Calculated properties

When zinc oxide is calculated with WC (remark: without LO-TO splitting), the highest zone-center phonon is 547 cm⁻¹. When it is measured, the highest zone-centre phonon is 551.7 cm⁻¹ (single crystal, 10 K, inelastic neutron scattering).

When ordered GeS$_{0.25}$Se$_{0.75}$ (Pm) (under biaxial strain of -2.4% in the (001) plane, other dimensions fixed) is calculated with HSE06@PBE, the theoretical smallest direct gap is 1.181 eV.

When magnetite (iron(II,III) oxide) (-1.2% (001) biaxial strain) is calculated with SevenNet-0 (machine-learned potential) (remark: not the ground state), the energy relative to the unstrained cell is 1.266 meV/atom and the mean in-plane stress, positive in tension is -1.526 GPa.

When ordered Cd$_{0.25}$Zn$_{0.75}$O (Cm) (+3.6% (001) biaxial strain) is calculated with PBEsol+D3, the energy relative to the unstrained cell is 11.56 meV/atom and the mean in-plane stress, positive in tension is 3.987 GPa.

We ran EAM (force field) on tetrataenite (FeNi) (-0.8% uniaxial strain parallel to [001]) and found that its energy relative to the unstrained cell is 0.165 meV/atom and its uniaxial stress, positive in tension is -0.537 GPa.

We ran DFT-LDA on 8H-zinc sulfide and found that its theoretical smallest direct gap is 1.989 eV. Experimentally, it has a band gap of 3.83 eV (8H).

We ran WC on TaCuRbN$_2$ (P-4m2) (remark: doubtful: it includes the strain energy of another functional's geometry) and found that its formation energy is -0.31 eV per atom.

When InSbSe3 (R3m) (+1.5% biaxial strain in the (0001) plane, other dimensions held) is calculated with MACE-MPA-0+D3(BJ) (machine-learned potential), the lowest optical phonon at the zone centre (negative if imaginary) is 37.01 cm⁻¹.